DFT results

Calculations on rhombohedral KInC₂O₆ (R-3) with vdW-DF2 (remark: without LO-TO splitting) yield a highest optical phonon frequency at Γ of 1291 cm⁻¹. With SevenNet-l3i5 (machine-learned potential), we obtain for orthorhombic Mg₃HgS₄ (Cmmm) (remark: without LO-TO splitting) a highest optical phonon frequency at Γ of 273 cm⁻¹. With MACE-MPA-0 (machine-learned potential), we obtain for Pb4Zn2Se5Te (P-3m1) (remark: without LO-TO splitting) a highest optical phonon frequency at Γ of 167 cm⁻¹. Calculations on ZnAlBO4 (I-4) with SevenNet-0 (machine-learned potential) (remark: without LO-TO splitting) yield a highest optical phonon frequency at Γ of 905 cm⁻¹. Calculations on L21 Fe₂GaV ((001) biaxial strain, ε = -0.75%) with DFT (PBEsol) (remark: without LO-TO splitting) yield a highest optical phonon frequency at Γ of 314 cm⁻¹. With r2SCAN meta-GGA, we obtain for Hf3BN2 (Immm) (remark: without LO-TO splitting) a highest optical phonon frequency at Γ of 677 cm⁻¹. Calculations on rhombohedral SrVF₆ (R-3m) ((11-20) biaxial strain, ε = -1%) with r2SCAN meta-GGA (remark: doubtful: the cells may differ in a second way, such as a distortion that only some of them made, so their differences needn't come from the stated change; without LO-TO splitting) yield a highest optical phonon frequency at Γ of 640 cm⁻¹. Calculations on monoclinic Rb₂HOBr (P2₁/m) with DFT (PBEsol) (remark: without LO-TO splitting) yield a highest optical phonon frequency at Γ of 3640 cm⁻¹. With r2SCAN meta-GGA, we obtain for trigonal CdZn₃S₃Te (P3m1) (ε_[1-100] = -1.5%, uniaxial) (remark: without LO-TO splitting) a highest optical phonon frequency at Γ of 335 cm⁻¹. With DFT (PBEsol), we obtain for trigonal ZrTi₃C₂S₂ (P3m1) (remark: without LO-TO splitting) a highest optical phonon frequency at Γ of 617 cm⁻¹. With AM05, we obtain for tetragonal Na₂HgSiS₄ (I-42m) (remark: without LO-TO splitting) a highest optical phonon frequency at Γ of 531 cm⁻¹. Calculations on CaYSeS (R3m) (+2.4% shear strain between [0001] and [1-100]) with MACE-MPA-0 (machine-learned potential) (remark: without LO-TO splitting) yield a highest optical phonon frequency at Γ of 253 cm⁻¹. With DFT (PBEsol), we obtain for tetragonal CdHgS₂ (P-4m2) (remark: without LO-TO splitting) a highest optical phonon frequency at Γ of 280 cm⁻¹. With r2SCAN meta-GGA, we obtain for C49 ZrSi₂ (-3% equibiaxial strain in (001), other strain components zero) (remark: without LO-TO splitting) a highest optical phonon frequency at Γ of 480 cm⁻¹. With DFT (PBEsol), we obtain for tetragonal GaAl₄P₂As₃ (I-4m2) (ε_[110] = +0.75%, uniaxial) (remark: without LO-TO splitting) a highest optical phonon frequency at Γ of 427 cm⁻¹. Calculations on rhombohedral GaAlN₂ (R-3m) (P = 6 GPa) with r2SCAN meta-GGA (remark: without LO-TO splitting) yield a highest optical phonon frequency at Γ of 737 cm⁻¹. With HSE06 hybrid DFT, we obtain for orthorhombic BaMg₂Au (Cmcm) (remark: without LO-TO splitting) a highest optical phonon frequency at Γ of 230 cm⁻¹. Calculations on orthorhombic TiFeO₃ (Amm2) with r2SCAN meta-GGA (remark: doubtful: the run may have ended in a false, metastable or unconverged electronic or spin state; without LO-TO splitting) yield a highest optical phonon frequency at Γ of 625 cm⁻¹. In the lab, TiFeO3 (ilmenite, R-3) shows a highest zone-centre phonon of 681.7 cm⁻¹ (300 K, Raman spectroscopy). With HSE06 hybrid DFT, we obtain for VNi (P4/mmm) (remark: without LO-TO splitting) a highest optical phonon frequency at Γ of 293 cm⁻¹. With r2SCAN meta-GGA, we obtain for tetragonal CaMg₂Pd₃ (P4/mmm) (at the lattice parameters of CaMg₂Ag₃) (remark: without LO-TO splitting) a highest optical phonon frequency at Γ of 233 cm⁻¹. Calculations on tetragonal VGaRu₂ (P4/mmm) with MACE-MPA-0 (machine-learned potential) (remark: without LO-TO splitting) yield a highest optical phonon frequency at Γ of 239 cm⁻¹. With PET-OMat-S (machine-learned potential), we obtain for tetragonal Ti₂Ru₄NiAl₃ (P4mm) (remark: without LO-TO splitting) a highest optical phonon frequency at Γ of 369 cm⁻¹. Calculations on tetragonal TiNbN (P4/nmm) with HISS (remark: without LO-TO splitting) yield a highest optical phonon frequency at Γ of 632 cm⁻¹. Calculations on orthorhombic VRuPtAu (Pmmm) (+3% equibiaxial strain in (100), other strain components zero) with MACE-MPA-0 (machine-learned potential) (remark: without LO-TO splitting) yield a highest optical phonon frequency at Γ of 174 cm⁻¹. With DFT (PBEsol), we obtain for orthorhombic CaScNi₂Al₄ (Amm2) (remark: without LO-TO splitting) a highest optical phonon frequency at Γ of 362 cm⁻¹. Calculations on AlNbO4 (Pnc2) with DFT (PBEsol) (remark: without LO-TO splitting) yield a highest optical phonon frequency at Γ of 865 cm⁻¹. With PET-MAD-S 1.6 (machine-learned potential), we obtain for NiAs-type TiSe ((11-20) biaxial strain, ε = +2%) (remark: without LO-TO splitting) a highest optical phonon frequency at Γ of 275 cm⁻¹. Calculations on orthorhombic Ba₂CuPtGe₆ (Amm2) with r2SCAN meta-GGA (remark: without LO-TO splitting) yield a highest optical phonon frequency at Γ of 215 cm⁻¹. Calculations on NbPt3S8 (P-3m1) with BEEF-vdW (remark: doubtful: it relaxed to a cell whose proportions differ from the given one's by over 8%; without LO-TO splitting) yield a highest optical phonon frequency at Γ of 327 cm⁻¹. Calculations on orthorhombic Pd₆In₃Tl₂Ga (Cmmm) with HSE06 hybrid DFT (remark: without LO-TO splitting) yield a highest optical phonon frequency at Γ of 191 cm⁻¹. Calculations on trigonal Al₄NP₃ (P3m1) with DFT (PBEsol) (remark: without LO-TO splitting) yield a highest optical phonon frequency at Γ of 691 cm⁻¹. With HSE06 hybrid DFT, we obtain for tetragonal MgAg₂SiSe₄ (I-42m) (+3% [001] uniaxial strain, lateral dimensions fixed) (remark: without LO-TO splitting) a highest optical phonon frequency at Γ of 416 cm⁻¹.